First-principles data

* CaLuReO6 in P2: r2SCAN meta-GGA (remark: without LO-TO splitting) top zone-centre optical mode 1012 cm-1
* K3GaO3 in C2/m: r2SCAN meta-GGA (remark: without LO-TO splitting) top zone-centre optical mode 649 cm-1
* ZnWO4 in P2/c: r2SCAN meta-GGA (remark: without LO-TO splitting) top zone-centre optical mode 901 cm-1 [experiment: highest zone-centre phonon = 908 cm⁻¹ (wolframite, monoclinic, powder, 300 K, Raman scattering)]
* Hg(SCN)Cl in Pnma: r2SCAN+rVV10 (remark: without LO-TO splitting) top zone-centre optical mode 2145 cm-1
* TlBi3O4Br2 in Amm2: r2SCAN meta-GGA (remark: without LO-TO splitting) top zone-centre optical mode 540 cm-1
* Na2PdCl4 (sodium tetrachloropalladate) in P4/mmm: r2SCAN meta-GGA (remark: without LO-TO splitting) top zone-centre optical mode 336 cm-1
* Cs2AlBS4 in Fddd: r2SCAN+rVV10 (remark: without LO-TO splitting) top zone-centre optical mode 618 cm-1
* NaAlSeS in Cc: r2SCAN+rVV10 (remark: without LO-TO splitting) top zone-centre optical mode 442 cm-1
* NaF (sodium fluoride) in P42/mcm: r2SCAN+rVV10 (remark: without LO-TO splitting) top zone-centre optical mode 391 cm-1 [experiment: NaF (Fm-3m): highest zone-centre phonon = 250.5 cm⁻¹]
* NaMg2Se2Cl in Cmc21: r2SCAN meta-GGA (remark: without LO-TO splitting) top zone-centre optical mode 338 cm-1
* ScGaO3 in R3c: r2SCAN meta-GGA (remark: without LO-TO splitting) top zone-centre optical mode 664 cm-1
* RbUO3Cl in P21/m: r2SCAN meta-GGA (remark: without LO-TO splitting) top zone-centre optical mode 839 cm-1
* RbBi3O4Cl2 in P4/mmm: r2SCAN+rVV10 (remark: without LO-TO splitting) top zone-centre optical mode 516 cm-1
* K3Y2V3O12 in Ia-3d: r2SCAN meta-GGA (remark: without LO-TO splitting) top zone-centre optical mode 924 cm-1
* SrBi2Al2O7 in C2/m: r2SCAN meta-GGA (remark: without LO-TO splitting) top zone-centre optical mode 740 cm-1
* pyrochlore scandium pyrogermanate: r2SCAN meta-GGA (remark: without LO-TO splitting) top zone-centre optical mode 841 cm-1